DFT results

With PET-OMat-S (machine-learned potential), we obtain for In2S (P63/mmc) (remark: doubtful: it relaxed to a cell whose proportions differ from the given one's by over 8%) a volume per atom of 28.5 A^3/atom.
Calculations on Cs₂NpI₆ (Fm-3m) with LDA+U yield a volume per atom of 42.2 A^3/atom.
With PBEsol, we obtain for Au₅Zn₄Sn (P4/mmm) a volume per atom of 16.5 A^3/atom.
Calculations on LuZnPO (R-3m) (ε_[0001] = -1.2%, uniaxial) with r2SCAN yield a volume per atom of 15.7 A^3/atom.
With PBEsol, we obtain for MgPt₅Al₂ (I4/mmm) a volume per atom of 14.7 A^3/atom.
Calculations on HfTi₄N₅ (I4/mmm) (ε_[110] = +2.25%, uniaxial) with PET-MAD-S 1.6 (machine-learned potential) yield a volume per atom of 10.2 A^3/atom.
With PBEsol, we obtain for NdPd₂Ge₂ (I4/mmm) a volume per atom of 18.4 A^3/atom.
Calculations on Ta2IrAl5 (C2/m) (+1.2% uniaxial strain along [010]) with PBEsol yield a volume per atom of 15.7 A^3/atom.
Calculations on C₄H₆I₂N₂Zn (Cmcm) with r2SCAN+D3(BJ) yield a volume per atom of 16.9 A^3/atom. In the lab, C4H6I2N2Zn (Cmcm) shows a volume of 17.37 Å³/atom (220 K, diffraction).
Calculations on C₄H₂₀B₄Cl₂N₂O₆ (P-1) (ε_[010] = +1.6%, uniaxial) with r2SCAN+D3(BJ) yield a volume per atom of 9.3 A^3/atom.
Calculations on niobium diselenide (P6₃/mmc) (ε_[1-100] = -1.5%, uniaxial) with GFN1-xTB (tight binding) yield a volume per atom of 17.3 A^3/atom. Experiment gives unstrained NbSe2 (P-6m2) a volume of 21.56 Å³/atom (diffraction).
Calculations on SrCaNI (P63mc) with PET-OMat-S (machine-learned potential) yield a volume per atom of 25.3 A^3/atom.
With r2SCAN, we obtain for Sr₃C (Cmme) (P = 1.5 GPa) a volume per atom of 33.5 A^3/atom.
Calculations on MnFe₄ (C2/m) ((001) in-plane biaxial strain of +2.4%) with PBEsol yield a volume per atom of 11.3 A^3/atom.
With HSE06, we obtain for Cu₄InSn₂Sb (I4/mmm) a volume per atom of 20.0 A^3/atom.
With PET-OMat-S (machine-learned potential), we obtain for Sc₅Co₄Pb (P4/mmm) a volume per atom of 17.2 A^3/atom.
Calculations on Ag₂BiGaSe₄ (P1) (ordered, space group Cm) with PBEsol yield a volume per atom of 21.7 A^3/atom.
Calculations on Ir₂Te (P6₃/mmc) with HSE06 yield a volume per atom of 18.3 A^3/atom.
Calculations on Lu₆PtIn₂ (P-62m) with PET-OMat-S (machine-learned potential) yield a volume per atom of 26.1 A^3/atom.
Calculations on Mg₂Hg₃ZnS₆ (P3m1) (P = 1 GPa) with r2SCAN yield a volume per atom of 23.4 A^3/atom.
With r2SCAN+D3(BJ), we obtain for BiTe (Fm-3m) a volume per atom of 33.1 A^3/atom. When it is measured, the volume is 33.85 Å³/atom (diffraction).
With PBEsol, we obtain for Pt₄Ni₃Sn (I4/mmm) (nonmagnetic calculation) a volume per atom of 13.8 A^3/atom.
With rev-vdW-DF2, we obtain for CrPd₂O₆ (C2/m) (ferromagnetic (001) sheets with alternating magnetization) a volume per atom of 11.5 A^3/atom.
With HSE06, we obtain for chalcopyrite copper indium telluride ((001) in-plane biaxial strain of +1%) a volume per atom of 30.8 A^3/atom. When unstrained CuInTe2 (I-42d) is measured, the volume is 29.33 Å³/atom (diffraction).